Computed values

Formula, Symmetry, System, Functional, Remark, Result, experiment
Fe9CoPt2, C2/m, +3% biaxial strain in the (001) plane, DFT-PBEsol, -, cell parameter a 8.430 Å; unit cell dimension b 5.937 Å; c-axis length 6.340 Å; D_calc 10.56 g/cc; ⟨dNN⟩ 2.449 Å; shortest Fe nearest-neighbour distance 2.396 Å, -
Hg4S3Te, Pm, -, vdW-DF3-opt2, -, ΔHf -0.13 eV per atom, -
Fe₂MnNi₅, "Pmmm, no. 47", -, SevenNet-0 (machine-learned potential), -, arithmetic mean of the Voigt and Reuss shear moduli 50.80 GPa; E_Hill 136.3 GPa; VRH Poisson's ratio 0.341; longitudinal acoustic velocity (polycrystalline average) 4.977 km/s; polycrystalline transverse sound velocity 2.442 km/s; Debye temperature derived from elastic moduli 364.8 K, -
n-decane (C₁₀H₂₂), -, at 1.5 GPa, BEEF-vdW, -, calculated minimum direct energy gap 7.246 eV, -
Cd₂InBiO₆, "R3, no. 146", -, GW (G0W0 from r²SCAN), -, calculated minimum direct energy gap 1.181 eV, -
Fr₂SnH₆, "P3̄m1, no. 164", -, PET-MAD-S 1.6+D3(BJ) (machine-learned potential), -, B0 16 GPa, -
Cs₂HI, "P4/mbm, no. 127", +0.5% biaxial strain in the (001) plane, DFT-PBEsol, without LO-TO splitting, highest Γ-point phonon frequency 611 cm^-1, -
ScAgZn₄, "P6₃mc, no. 186", -, DFT-r2SCAN, -, electronic DOS in a window of about ±0.4 eV centered on the Fermi energy 0.480 states/eV per atom, -
C6H8N10O10, P-1, +0.5% biaxial strain in the (001) plane, rVV10, doubtful: the cell may not be fully relaxed, conduction-band effective mass 3.91 m₀, -
Cu₆GaSb, "Pmm2, no. 25", at 5 GPa, DFT-r2SCAN, -, volume per atom 12.8 A^3/atom, -
Li2MgI4, Cmmm, -, rMGGAC, -, calculated minimum direct energy gap 4.804 eV, -
Hg5Se4Te, P3m1, -1.5% uniaxial strain along [0001], DFT-PBEsol, -, volume per atom 30.0 A^3/atom, -
Zr5Ir4Co, P4/mmm, -, SevenNet-l3i5 (machine-learned potential), -, B0 181 GPa, -
MgCdHg₂Te₄, "P4mm, no. 99", -, PET-MAD-S 1.6 (machine-learned potential), without LO-TO splitting, highest Γ-point phonon frequency 195 cm^-1, -
Li₂ZnSiS₂Te₂, "C2, no. 5", -, DFT-HSE06, -, calculated minimum direct energy gap 2.726 eV, -
pyrochlore Lu2V2O7, Fd-3m, at 6 GPa, vdW-DF2, -, electronic DOS in a window of about ±0.4 eV centered on the Fermi energy 0.396 states/eV per atom; degree of spin polarisation around EF 92.96 %; maximum atom-resolved spin moment 0.960 μ_B, "Lu2V2O7 (Fd-3m) at ambient pressure: ordered moment 0.97 μB (powder, for V, 5 K, SQUID saturation moment per V)"
Pd4CdAg2, Immm, -, DFT-PBEsol, -, ΔHf -0.15 eV per atom, -
BaCrS₂, "P4/nmm, no. 129", spins up-down-up-down, DFT-HSE06, -, magnetic moment 0.00 μ_B/atom, -
Ga₈Si₃GeO₄, "C2, no. 5", -, DFT-r2SCAN, -, calculated band gap 0.00 eV, -
PtPd3Ni2Si3, Amm2, -, DFT (LDA), -, electronic DOS in a window of about ±0.2 eV centered on the Fermi energy 0.244 states/eV per atom, -
Mn₂SnGe, "I4mm, no. 107", +3% biaxial strain in the (001) plane, DFT-PBEsol, -, electronic DOS in a window of about ±0.2 eV centered on the Fermi energy 0.793 states/eV per atom; average vF 1.359 10⁵ m/s; E_strained − E_unstrained 21.52 meV per atom; mean in-plane stress σ∥ (positive = tensile) 7.261 GPa, -
HfTaS₂Se₂, "C2/m, no. 12", "-2.25% biaxial strain in the (100) plane, other dimensions held", DFT (LDA), -, electronic DOS in a window of about ±0.2 eV centered on the Fermi energy 0.337 states/eV per atom, -
CrTi₂NbN₄, "I4̄m2, no. 119", -, DFT-PBEsol, -, magnetic moment 0.30 μ_B/atom, -
W₂Ru, "P3̄m1, no. 164", -, PBEsol+DMFT, -, calculated band gap 0.00 eV, -
Sc4Bi3Se, Cmmm, at 4.5 GPa, DFT-PBEsol, -, volume per atom 23.2 A^3/atom, -
Ti₄CoSe₈, "C2/m, no. 12", on the lattice of Ti4CoS8, DFT-HSE06, -, calculated band gap 0.00 eV, -
Ti₂Se₃, "R3̄m, no. 166", -, r²SCAN+rVV10, -, ΔHf -1.23 eV per atom, -
WMoO₄, "Amm2, no. 38", -, DFT-r2SCAN, doubtful: it includes the strain energy of another functional's geometry, ΔHf -2.06 eV per atom, -
Cr₂P, "Fm3̄m, no. 225", -, LDA+U+SOC, -, magnetic moment 2.08 μ_B/atom, -
UPdSn, "P6/mmm, no. 191", -, DFT-r2SCAN, -, electronic DOS in a window of about ±0.2 eV centered on the Fermi energy 0.943 states/eV per atom; arithmetic mean of the Voigt and Reuss shear moduli 52.51 GPa; E_Hill 137.2 GPa; energy relative to the P63/mmc phase 277.9 meV per atom; VRH Poisson's ratio 0.307; longitudinal acoustic velocity (polycrystalline average) 3.885 km/s, -
Ba4SiGe3N8, P-4, -, DFT-r2SCAN, -, conduction-band effective mass 0.97 m₀, -
NiCu3O6, Cmmm, -, AM05, -, electronic DOS in a window of about ±0.2 eV centered on the Fermi energy 0.790 states/eV per atom; degree of spin polarisation around EF 2.24 %; maximum atom-resolved spin moment 0.571 μ_B, -